Computed values

tin disulfide (R3̄m, No. 166), biaxially strained by -1.6% in the (0001) plane; r2SCAN+D3(BJ); a-axis length 3.601 Å; c lattice constant 54.21 Å; D_calc 4.489 g/cm3; ⟨dNN⟩ 2.553 Å; minimum first-shell distance around Sn 2.553 Å; distance from tin to the furthest atom in its first coordination sphere 2.553 Å; vs expt.: unstrained SnS2 (berndtite, P-3m1): density = 4.5 g/cm³ (synthetic); unstrained SnS2 (rhombohedral R-3m): a = 3.64, c = 53 Å
YCuSi (Cmcm, No. 63); PBEsol; volume per atom 18.0 Å³/atom; vs expt.: YCuSi (P63/mmc): volume = 18.49 Å³/atom (diffraction)
CdPbGePAs (P1); PET-OMAD-S (machine-learned potential); volume per atom 24.3 Å³/atom
ordered Cs₀.₅K₀.₅HBr₂ (I422, No. 97); HSE06+BSE; refractive index at λ = 589 nm from the Bethe–Salpeter equation 1.880
Rb₂AgTlI₄ (P2/m, No. 10); r2SCAN+rVV10+SOC; volume per atom 41.0 Å³/atom
RbAgBr₂ (P4/nmm, No. 129); MACE-MPA-0+D3(BJ) (machine-learned potential); ΔHf -1.24 eV/atom
Y2CS (R3m), -2.25% biaxial strain in the (11-20) plane; PBEsol0; calculated bandgap energy 1.54 eV
Hf₂Ta₃VC₆ (P3m1, No. 156); HSE06; volume per atom 11.1 Å³/atom
Ca₃S₂Se (P3̄m1, No. 164), biaxially strained by -1.2% in the (101̄0) plane; r²SCAN; c lattice constant 9.903 Å; D_calc 3.064 g/cm3; ⟨dNN⟩ 2.858 Å; minimum first-shell distance around Se 2.917 Å; distance from selenium to the furthest atom in its first coordination sphere 2.932 Å; (101̄0) out-of-plane strain 0.748 %
ZnIn₂GeO₆ (P3̄m1, No. 164), with the lattice vectors of ZnGa₂GeO₆; r2SCAN+D3(BJ); frequency of the lowest Γ-point optical mode (negative values denote imaginary frequencies) -69.77 cm-1
ordered Ga₀.₄Al₀.₆N (R3m, No. 160), -3.6% biaxial strain in (0001), no Poisson relaxation; PBEsol; strain energy 48.53 meV atom⁻¹; mean biaxial stress (tension positive) -21.27 GPa
Ti₂Au₂CuZnAl₂ (P4̄m2, No. 115); WC (remark: doubtful: it includes the strain energy of another functional's geometry); ΔHf -0.37 eV/atom
Cs₂RbWF₆ (Fm3̄m, No. 225); r²SCAN; average DOS within approximately ±0.2 eV of the Fermi level 1.633 states/eV per atom
La₂ScGe₂ (Immm, No. 71); PBEsol; frequency of the lowest Γ-point optical mode (negative values denote imaginary frequencies) 90.70 cm-1; λe-ph 0.309; electron mean free path λ (300 K) 4.262 nm
Ca₂ZnNi₂ (Immm, No. 71); PBEsol; ΔHf -0.22 eV/atom
GdHAt₂ (P6₃/mmc, No. 194), with the lattice vectors of LuHAt₂; rVV10; frequency of the lowest Γ-point optical mode (negative values denote imaginary frequencies) 14.80 cm-1
Fe6TlGe (P4/mmm); MACE-MPA-0 (machine-learned potential); single-crystal elastic constant C44 92.37 GPa; ν_VRH 0.347; vL (polycrystal) 4.721 km s⁻¹; isotropic aggregate VS 2.285 km s⁻¹; θD from the mean sound velocity 322.5 K
fluorite thorium dioxide, under uniaxial strain of -0.75% in the [111] direction; MS0; calculated Eg (direct) 4.990 eV; vs expt.: unstrained ThO2 (Fm-3m): band gap = 5.75 eV
Ti₃Ga₂ (R3̄m, No. 166); r²SCAN; ΔHf -0.44 eV/atom
PbSiO4 (I-4); PBEsol (remark: without LO-TO splitting); highest optical phonon frequency at Γ 891 cm-1
TiNbB₄ (Pmmm, No. 47), 1:1 superlattice; r²SCAN; average bond length from Nb to its 12 closest atoms 2.420 Å
ordered Ge₀.₁₂₅Si₀.₈₇₅ (P4̄m2, No. 115), under uniaxial strain of -4.5% in the [001] direction, other dimensions fixed; r²SCAN; ⟨dNN⟩ 2.327 Å; minimum first-shell distance around Ge 2.353 Å; distance from germanium to the furthest atom in its first coordination sphere 2.353 Å
TiIr (P4/mmm, No. 123); r²SCAN (remark: without LO-TO splitting); highest optical phonon frequency at Γ 202 cm-1
Y₂Fe₂Ga (Immm, No. 71); HSE06 (remark: doubtful); volume per atom 21.2 Å³/atom
rhombohedral Bi2Te3 (R-3m), -2.4% uniaxial strain along [1-100]; HSE06+D3; calculated Eg (direct) 0.883 eV; strain energy 2.775 meV atom⁻¹; uniaxial normal stress (compression negative) -1.266 GPa; vs expt.: unstrained Bi2Te3 (R-3m): smallest direct gap = 0.18 eV
ScNb2Mn3 (P4/mmm); PET-OMat-S (machine-learned potential); incompressibility 147 GPa
Pt4Pd6LiNi (I4/mmm); MACE-MPA-0 (machine-learned potential); incompressibility 168 GPa
Al3P2As (I-4m2), +3% biaxial strain in the (001) plane; r²SCAN; a-axis length 4.035 Å; c lattice constant 16.11 Å; D_calc 2.758 g/cm3; ⟨dNN⟩ 2.414 Å; minimum first-shell distance around As 2.460 Å; distance from arsenic to the furthest atom in its first coordination sphere 2.460 Å
ordered PbS₀.₂₅Te₀.₇₅ (C2/m, No. 12), under uniaxial strain of +1.5% in the [010] direction, other dimensions fixed; r²SCAN; frequency of the lowest Γ-point optical mode (negative values denote imaginary frequencies) -44.54 cm-1
In₂CO (I4̄2d, No. 122); PBEsol (remark: without LO-TO splitting); highest optical phonon frequency at Γ 641 cm-1
Sn₃S₂Se₄ (P3m1, No. 156); rVV10; incompressibility 35 GPa
lithium hexafluoroplumbate (P3̄1m, No. 162); optB88-vdW; average electron effective mass 0.83 m_e